Compound; Space group; System; Functional; Remark; Result; expt.
paratellurite (TeO2); -; -; DD-r²SCANH; -; calculated lowest direct band-gap energy E_dir 4.798 eV; smallest direct gap = 3.79 eV (alpha-TeO2 (paratellurite), powder, diffuse reflectance spectroscopy)
palladium telluride (Pd8Te); I4/mmm; +0.75% axial strain in the [110] direction; GFN1-xTB (tight binding); -; "strain energy 0.028 meV/atom; longitudinal stress in uniaxial tension (+) or compression (−) 0.109 GPa"; -
molybdenum rhenium sulfide (MoReS4); P-6m2; -; LAK; -; "density of states N(E) averaged over approximately EF ± 0.2 eV 0.338 states/eV per atom; spin polarization around the Fermi energy 96.92 %; maximum atom-resolved spin moment 1.017 μB"; -
Pd8InSn2; C2/m; -; HSE03; -; calculated Eg 0.0 eV; -
scandium platinum phosphide (Sc2Pt8P); P4/mmm; at 3 GPa; MACE-MPA-0 (machine-learned potential); -; volume 16 Å³ per atom; -
Mn-Fe-Co-Ni compound MnFeCoNi5; Amm2; -; hybrid DFT (HSE06); -; heat of formation -0.2 eV/atom; -
potassium molybdenum osmium oxide (KMoOsO6); P312; -; DFT (PBEsol); doubtful; heat of formation -1.6 eV/atom; -
cadmium indium hafnium oxide (CdIn2HfO6); P-6m2; -; r²SCAN+rVV10; doubtful: it includes the strain energy of another functional's geometry; heat of formation -2.1 eV/atom; -